DFT results

[SevenNet-l3i5 (machine-learned potential)] Sc₂TaNbRu₄ (P4/mmm, tetragonal), superlattice with 1/1 periodicity: average volume per atom = 16.2 Å³/atom
[PET-OMat-S (machine-learned potential)] PdPtGeSi (Pmn21), 2 + 2 superlattice: average volume per atom = 16.0 Å³/atom
[PET-OMat-S (machine-learned potential)] ZnCdSeTe (P3m1, trigonal), superlattice with 1/1 periodicity: average volume per atom = 29.7 Å³/atom
[r²SCAN] In₂Ga₂Sb₃P (P-42m, tetragonal), superlattice with 2/2 periodicity: average volume per atom = 29.5 Å³/atom
[GFN1-xTB (tight binding)] SiGe (Pmma, orthorhombic), superlattice with 2/2 periodicity: average volume per atom = 23.1 Å³/atom
[PBE] Fe2SeTe (P-6m2): average volume per atom = 17.5 Å³/atom
[MACE-MPA-0 (machine-learned potential)] half-Heusler TiPtGe (F-43m, cubic): average volume per atom = 18.0 Å³/atom
[PBE] ZnCdS2 (Pmmm), 3 + 3 superlattice: average volume per atom = 18.7 Å³/atom
[LDA] hexagonal close-packed Cd: average volume per atom = 19.8 Å³/atom; vs measured: volume = 21.59 Å³/atom (diffraction)
[PBEsol] Ga₃SbPAs (Pm, monoclinic), superlattice with 2/2 periodicity: average volume per atom = 23.5 Å³/atom
[PBEsol] AlGaPAs (Pmm2, orthorhombic), superlattice with 1/1 periodicity: average volume per atom = 21.5 Å³/atom
[vdW-DF-C09] NaLiNb₂O₆ (R3, rhombohedral), superlattice with 2/2 periodicity: average volume per atom = 11.4 Å³/atom
[PET-OMat-S (machine-learned potential)] Y₂MnNiO₆ (P-3m1, trigonal), superlattice with 2/2 periodicity: average volume per atom = 12.7 Å³/atom
[LDA] HfWS₂Se₂ (P3m1, trigonal), superlattice with 1/1 periodicity: average volume per atom = 20.0 Å³/atom
[PBEsol+D3(BJ)] AlGaP₂ (P-4m2, tetragonal), superlattice with 4/4 periodicity: average volume per atom = 20.1 Å³/atom
[PET-OMat-S+D3(BJ) (machine-learned potential)] α-BeBr₂: average volume per atom = 26.3 Å³/atom; vs measured: volume = 26.77 Å³/atom (diffraction)
[r²SCAN] dhcp Al: average volume per atom = 15.9 Å³/atom; vs measured: Al (Fm-3m): volume = 16.60 Å³/atom (diffraction)
[PBEsol] Al2AsBi (P-4m2): average volume per atom = 27.1 Å³/atom
[PBEsol] HfZrW₂N₄ (P-6m2, hexagonal), superlattice with 2/2 periodicity: average volume per atom = 10.9 Å³/atom
[r²SCAN] Pt (Fm-3m): average volume per atom = 15.3 Å³/atom; vs measured: volume = 15.09 Å³/atom (diffraction)
[PBEsol] AuPd₂ (P-3m1, trigonal): average volume per atom = 15.4 Å³/atom
[PBE] WMoCo₃Ni₃ (P-6m2, hexagonal), superlattice with 1/1 periodicity: average volume per atom = 11.7 Å³/atom
[PET-OMAD-S (machine-learned potential)] WRe₃ (P-6m2, hexagonal): average volume per atom = 14.9 Å³/atom
[PET-OMat-S (machine-learned potential)] cubic SrTiO₃: average volume per atom = 12.3 Å³/atom; vs measured: volume = 11.91 Å³/atom (diffraction)